Simulation summary

Within PET-MAD-S 1.6 (machine-learned potential), MgZnNa2F6 [#225] is found to have a polycrystalline longitudinal sound velocity of 6.300 km/s, a transverse acoustic velocity v_T in polycrystalline form of 3.384 km/s and a Debye temperature derived from elastic moduli of 489.4 K. Pd7Sn [#225] was studied in GFN1-xTB (tight binding), where its polycrystalline longitudinal sound velocity equals 4.240 km/s, its transverse acoustic velocity v_T in polycrystalline form equals 1.678 km/s and its Debye temperature derived from elastic moduli equals 228.0 K. Ca2La2Ir3RuSn4 [Fmm2] was studied in DFT (PBEsol), where its polycrystalline longitudinal sound velocity equals 3.698 km/s, its transverse acoustic velocity v_T in polycrystalline form equals 1.959 km/s and its Debye temperature derived from elastic moduli equals 227.7 K. Within DFT (r2SCAN), SiCO4 [C2221] is found to have a polycrystalline longitudinal sound velocity of 7.356 km/s, a transverse acoustic velocity v_T in polycrystalline form of 4.949 km/s and a Debye temperature derived from elastic moduli of 744.7 K. CaPdRuSiGe [C2221] was studied in DFT (PBEsol), where its polycrystalline longitudinal sound velocity equals 5.610 km/s, its transverse acoustic velocity v_T in polycrystalline form equals 3.188 km/s and its Debye temperature derived from elastic moduli equals 409.0 K. Within PET-OMAD-S (machine-learned potential), RhGe2 [#225] is found to have a polycrystalline longitudinal sound velocity of 4.434 km/s, a transverse acoustic velocity v_T in polycrystalline form of 1.564 km/s and a Debye temperature derived from elastic moduli of 206.6 K. CaHe2ZrF6 [Fm-3m] was studied in PET-MAD-S 1.6 (machine-learned potential), where its polycrystalline longitudinal sound velocity equals 5.266 km/s, its transverse acoustic velocity v_T in polycrystalline form equals 2.432 km/s and its Debye temperature derived from elastic moduli equals 324.6 K. Within MACE-MPA-0 (machine-learned potential), PdSn2 [#225] is found to have a polycrystalline longitudinal sound velocity of 3.479 km/s, a transverse acoustic velocity v_T in polycrystalline form of 1.534 km/s and a Debye temperature derived from elastic moduli of 179.3 K. Experiment gives PdSn2 (tetragonal, I41/acd) a Debye temperature of 172.2 K (calorimetric, low-temperature heat capacity). IrNi7 [Fm-3m] was studied in PET-OMat-S (machine-learned potential), where its polycrystalline longitudinal sound velocity equals 5.533 km/s, its transverse acoustic velocity v_T in polycrystalline form equals 2.955 km/s and its Debye temperature derived from elastic moduli equals 437.1 K. NaAg3HfS4 [P-43m] was studied in MACE-MPA-0 (machine-learned potential), where its polycrystalline longitudinal sound velocity equals 3.354 km/s, its transverse acoustic velocity v_T in polycrystalline form equals 1.797 km/s and its Debye temperature derived from elastic moduli equals 201.6 K. Within DFT (PBEsol), Ba8PdPtP2 [#12] is found to have a polycrystalline longitudinal sound velocity of 2.146 km/s, a transverse acoustic velocity v_T in polycrystalline form of 1.064 km/s and a Debye temperature derived from elastic moduli of 99.35 K. Within PET-MAD-S 1.6 (machine-learned potential), InGa2NPAs [#1] is found to have a polycrystalline longitudinal sound velocity of 5.306 km/s, a transverse acoustic velocity v_T in polycrystalline form of 3.006 km/s and a Debye temperature derived from elastic moduli of 372.1 K. Within DFT (PBEsol), CsBeAs [#187] is found to have a polycrystalline longitudinal sound velocity of 4.045 km/s, a transverse acoustic velocity v_T in polycrystalline form of 2.442 km/s and a Debye temperature derived from elastic moduli of 273.3 K. L12 Co3Pt was studied in EAM (force field), where its polycrystalline longitudinal sound velocity equals 4.522 km/s, its transverse acoustic velocity v_T in polycrystalline form equals 2.049 km/s and its Debye temperature derived from elastic moduli equals 301.6 K. Within DFT (PBEsol), HfTa2W3 [#35] is found to have a polycrystalline longitudinal sound velocity of 4.346 km/s, a transverse acoustic velocity v_T in polycrystalline form of 2.143 km/s and a Debye temperature derived from elastic moduli of 278.5 K. Within DFT (PBEsol), WFe2ScN [#123] is found to have a polycrystalline longitudinal sound velocity of 5.750 km/s, a transverse acoustic velocity v_T in polycrystalline form of 3.070 km/s and a Debye temperature derived from elastic moduli of 443.5 K. Within DFT (PBEsol), MgZnSe2 [#156] is found to have a polycrystalline longitudinal sound velocity of 4.353 km/s, a transverse acoustic velocity v_T in polycrystalline form of 2.114 km/s and a Debye temperature derived from elastic moduli of 244.6 K. CsK3Pb4O6 [#146] was studied in DFT (PBEsol), where its polycrystalline longitudinal sound velocity equals 2.419 km/s, its transverse acoustic velocity v_T in polycrystalline form equals 1.360 km/s and its Debye temperature derived from elastic moduli equals 159.1 K. Ru3Rh [#221] was studied in DFT-LDA, where its polycrystalline longitudinal sound velocity equals 7.087 km/s, its transverse acoustic velocity v_T in polycrystalline form equals 4.159 km/s and its Debye temperature derived from elastic moduli equals 582.2 K. LuInC3N6 [#161] was studied in hybrid DFT (HSE06), where its polycrystalline longitudinal sound velocity equals 5.396 km/s, its transverse acoustic velocity v_T in polycrystalline form equals 2.643 km/s and its Debye temperature derived from elastic moduli equals 359.7 K. Within DFT (PBEsol), Pt10InGa [C2/m] is found to have a polycrystalline longitudinal sound velocity of 4.191 km/s, a transverse acoustic velocity v_T in polycrystalline form of 1.851 km/s and a Debye temperature derived from elastic moduli of 250.8 K. Within DFT (r2SCAN), Ru4AlSn3 [Im-3m] is found to have a polycrystalline longitudinal sound velocity of 5.622 km/s, a transverse acoustic velocity v_T in polycrystalline form of 2.999 km/s and a Debye temperature derived from elastic moduli of 398.6 K. SrMn2H6 [#191] was studied in hybrid DFT (HSE06), where its polycrystalline longitudinal sound velocity equals 4.809 km/s, its transverse acoustic velocity v_T in polycrystalline form equals 2.634 km/s and its Debye temperature derived from elastic moduli equals 398.5 K. Y3ScS4 [#221] was studied in DFT (PBEsol), where its polycrystalline longitudinal sound velocity equals 6.048 km/s, its transverse acoustic velocity v_T in polycrystalline form equals 3.251 km/s and its Debye temperature derived from elastic moduli equals 400.7 K. Within hybrid DFT (HSE06), La4Se3SCl4 [#6] is found to have a polycrystalline longitudinal sound velocity of 4.479 km/s, a transverse acoustic velocity v_T in polycrystalline form of 2.421 km/s and a Debye temperature derived from elastic moduli of 275.6 K. Ba4Cu3Au [P-6m2] was studied in DFT (PBEsol), where its polycrystalline longitudinal sound velocity equals 2.334 km/s, its transverse acoustic velocity v_T in polycrystalline form equals 1.230 km/s and its Debye temperature derived from elastic moduli equals 125.3 K. GaBAsSb [#24] was studied in DFT (PBEsol), where its polycrystalline longitudinal sound velocity equals 5.292 km/s, its transverse acoustic velocity v_T in polycrystalline form equals 3.181 km/s and its Debye temperature derived from elastic moduli equals 386.0 K. Within DFT (PBEsol), SrCaY2Au4Zn4 [#12] is found to have a polycrystalline longitudinal sound velocity of 3.359 km/s, a transverse acoustic velocity v_T in polycrystalline form of 1.641 km/s and a Debye temperature derived from elastic moduli of 197.1 K. Within DFT (PBEsol), Cu2FeBr4 [#121] is found to have a polycrystalline longitudinal sound velocity of 2.752 km/s, a transverse acoustic velocity v_T in polycrystalline form of 1.455 km/s and a Debye temperature derived from elastic moduli of 167.3 K. Within DFT (PBEsol), NbTa2W3 [#38] is found to have a polycrystalline longitudinal sound velocity of 4.664 km/s, a transverse acoustic velocity v_T in polycrystalline form of 2.227 km/s and a Debye temperature derived from elastic moduli of 292.9 K. Cr2Fe [#63] was studied in DFT (PBEsol), where its polycrystalline longitudinal sound velocity equals 6.894 km/s, its transverse acoustic velocity v_T in polycrystalline form equals 3.535 km/s and its Debye temperature derived from elastic moduli equals 530.5 K. Within hybrid DFT (HSE06), ScCo2Pb [Fm-3m] (remark: doubtful) is found to have a polycrystalline longitudinal sound velocity of 4.123 km/s, a transverse acoustic velocity v_T in polycrystalline form of 2.336 km/s and a Debye temperature derived from elastic moduli of 300.0 K.